DFT results

Fe3Co2Ni7 (C2) by PBEsol+DMFT => long-time d-shell moment in the paramagnet (maximum over sites) 2.428 Bohr magnetons, highest instantaneous on-site magnetic moment of the d electrons 2.690 Bohr magnetons
In3Al3Se2Te4 (Cm, monoclinic), -0.5% biaxial strain in the (001) plane by HSE06+D3 => longest Al bond length in the first coordination shell 2.727 Å, perpendicular strain ε_⊥ along the (001) normal 0.129 %
MgCd3O4 (Cmmm, orthorhombic), Cmmm order by hybrid DFT (HSE06) => volume per atom 12 A^3/atom
CrNb3C2N2 (P3m1) by hybrid DFT (HSE06) => E_form -0.5 eV per atom
Mn3Fe2Co2 (Fmmm, orthorhombic), at 1.5 GPa by DFT (PBEsol) => volume per atom 11 A^3/atom
RhIn2 (Fm-3m) by DFT (r2SCAN) => N(E) within ~0.2 eV of E_F 0.492 states/eV per atom, Fermi velocity averaged over the Fermi surface 8.927 10⁵ m/s, Voigt–Reuss–Hill shear modulus 31.63 GPa, polycrystalline Young's modulus (Hill) 86.36 GPa, C11 148.8 GPa, C12 85.62 GPa
CaC4O4 (calcium squarate) (I41/amd, tetragonal), +1.6% uniaxial strain along [100] by TM (remark: doubtful) => reciprocal of the direction-averaged inverse hole effective mass 3.182 m_0
LaCoO3 (lanthanum cobalt oxide) (Imma, orthorhombic) by PET-OMat-S (machine-learned potential) => volume per atom 12 A^3/atom [experimental value: LaCoO3 (Pm-3m): volume 11.15 Å³/atom (diffraction)]
Cu3In (Pmmn, orthorhombic) by MACE-MPA-0 (machine-learned potential) => volume per atom 14 A^3/atom
Pt4Ni (I4/mmm) by DFT (PBEsol) => N(E) within ~0.2 eV of E_F 1.656 states/eV per atom, largest atomic spin magnetic moment 0.617 Bohr magnetons
TiSi3O8 (P2/m), +0.5% biaxial strain in the (001) plane by optB88-vdW => volume per atom 9 A^3/atom
In3Ga2N5 (C2/m, monoclinic), on the lattice of In3Al2N5 by evGW@r2SCAN => calculated VBM–CBM gap 1.7 eV
C14H14Cl2HgN2O (P-1) by DD-r2SCANH => calculated direct band gap 4.362 eV
Mg2GeSn3O6 (Cm) by MACE-MPA-0 (machine-learned potential) (remark: doubtful: it relaxed to a cell whose proportions differ from the given one's by over 8%) => Voigt–Reuss–Hill shear modulus 15.33 GPa, polycrystalline Young's modulus (Hill) 42.27 GPa, Voigt-Reuss-Hill Poisson ratio ν_VRH 0.379, longitudinal sound velocity v_l (polycrystalline) 4.203 km/s, isotropic aggregate V_S 1.854 km/s, Debye temperature from elastic wave velocities 238.7 K
Sc4GeSe3 (P2/c, monoclinic), -1% biaxial strain in the (001) plane by DFT (r2SCAN) => N(E) within ~0.4 eV of E_F 0.418 states/eV per atom, E_strained − E_unstrained 2.007 meV per atom, mean biaxial stress (tension positive) -1.477 GPa
La3RuGa (Fmmm) by vdW-DF => N(E) within ~0.2 eV of E_F 0.765 states/eV per atom
Al2B4N3As3 (Amm2, orthorhombic) by LAK (remark: doubtful: it includes the strain energy of another functional's geometry) => E_form -0.2 eV per atom
CrCo2Ge (P4/mmm), at 4 GPa by DFT (PBEsol) => N(E) within ~0.2 eV of E_F 0.489 states/eV per atom, Fermi velocity averaged over the Fermi surface 2.469 10⁵ m/s, near-E_F spin polarization 87.81 %, largest atomic spin magnetic moment 2.054 Bohr magnetons
AuCl3 (gold trichloride) (P21/c, monoclinic) by evGW0@r2SCAN => calculated VBM–CBM gap 3.5 eV
Pu2Rh2In (P4/mbm, tetragonal), +1.6% uniaxial strain along [100] by DFT (PBEsol) => volume per atom 20 A^3/atom
TiW2Al6 (C222, orthorhombic), at 12 GPa by SOGGA => volume per atom 14 A^3/atom
MnPd5Bi (P4/mmm, tetragonal), spins up-up-down by DFT (PBEsol) (remark: doubtful) => relative total energy (ferromagnetic start = 0) 40.39 meV per Mn atom
Sn2BiSbS5 (Cmc21, orthorhombic) by r2SCAN0 => calculated VBM–CBM gap 1.3 eV
Pb2Mg3S4Se (R3m, rhombohedral) by DFT (r2SCAN) => calculated VBM–CBM gap 1.1 eV